{"formula": "fluorite-type AuGa2", "case": "at 5 GPa", "observed": "AuGa2 (Fm-3m) at ambient pressure: volume = 18.57 Å³/atom (diffraction)", "xc": "WC", "cell volume per atom [Å3/atom]": 18.1}
{"formula": "AgSn", "sg": "P-3m1", "xc": "r2SCAN meta-GGA", "cell volume per atom [Å3/atom]": 22.5}
{"formula": "hcp Os", "case": "at 3 GPa", "observed": "Os (P63/mmc) at ambient pressure: band gap = 0 eV (a metal, no gap)", "xc": "DFT (PBE)", "calculated E_gap [eV]": 0.00}
{"formula": "hexagonal close-packed Zn", "case": "+2.4% biaxial strain in the (0001) plane", "xc": "DFT (PBEsol)", "ε⊥ (normal to the (0001) plane) [%]": -2.945}
{"formula": "beta-brass (CuZn)", "case": "-1% biaxial strain in the (111) plane", "xc": "DFT-LDA", "in-plane ρλ product [10⁻¹⁶ Ω m²]": 6.957, "bulk resistivity × MFP, c direction [10⁻¹⁶ Ω m²]": 6.998}
{"formula": "rhombohedral NaN3", "xc": "r2SCAN meta-GGA", "electron effective mass [mₑ]": 1.50}
{"formula": "B2 ZrRu", "sg": "Pm-3m", "xc": "DFT (PBEsol)", "K0 [GPa]": 199}
{"formula": "CsSnAs", "sg": "P63mc", "xc": "PET-MAD-S 1.6 (machine-learned potential)", "remark": "doubtful", "average lattice thermal conductivity at room temperature [W m⁻¹ K⁻¹]": 1.354, "in-plane (⊥ c) lattice thermal conductivity at room temperature [W m⁻¹ K⁻¹]": 1.541, "c-axis phonon thermal conductivity κph at room temperature [W m⁻¹ K⁻¹]": 0.981, "κl,avg (300 K, no isotope scattering) [W m⁻¹ K⁻¹]": 1.364}
{"formula": "NbAsP", "sg": "Cm", "xc": "DFT-LDA", "remark": "doubtful: it includes the strain energy of another functional's geometry", "formation energy from the elements [eV per atom]": -0.69}
{"formula": "Ti2CGe MAX phase", "sg": "P63/mmc", "case": "-0.75% uniaxial strain along [0001]", "xc": "MACE-MPA-0 (machine-learned potential)", "cell volume per atom [Å3/atom]": 13.3}
{"formula": "rock-salt HfC", "sg": "Fm-3m", "xc": "PET-MAD-S 1.6 (machine-learned potential)", "cell volume per atom [Å3/atom]": 12.5}
{"formula": "AgTlI2", "sg": "I4/mcm", "observed": "a = 8.35, c = 7.66 Å (300 K, X-ray diffraction)", "xc": "r2SCAN meta-GGA", "lattice parameter a [Å]": 8.414, "unit-cell edge length c [Å]": 7.767, "mass per unit volume [g cm⁻³]": 6.839, "nearest-neighbor distance averaged over all atoms [Å]": 3.075}
{"formula": "LiGa2Sn", "sg": "Fm-3m", "xc": "DFT-LDA", "calculated E_gap [eV]": 0.00}
{"formula": "zinc-blende Si0.5Ge0.5", "case": "at 1 GPa", "xc": "GFN1-xTB (tight binding)", "direction-averaged hole mass mh (harmonic mean) [mₑ]": 0.212}
{"formula": "Ge3C", "sg": "P-4m2", "xc": "DFT (PBE)", "elastic constant C33 [GPa]": 168.4, "elastic constant C44 [GPa]": 78.97, "Hill-averaged Poisson ratio": 0.225, "empirically estimated Vickers hardness [GPa]": 9.385, "vL (polycrystal) [km/s]": 5.679, "polycrystalline transverse sound velocity [km/s]": 3.384}
{"formula": "TiCuAl2", "sg": "P3m1", "xc": "DFT (PBEsol)", "mass per unit volume [g cm⁻³]": 4.617, "nearest-neighbor distance averaged over all atoms [Å]": 2.658, "lattice parameter a [Å]": 2.801, "unit-cell edge length c [Å]": 8.754, "average nearest-neighbor distance at the 12-coordinate Cu site [Å]": 2.719}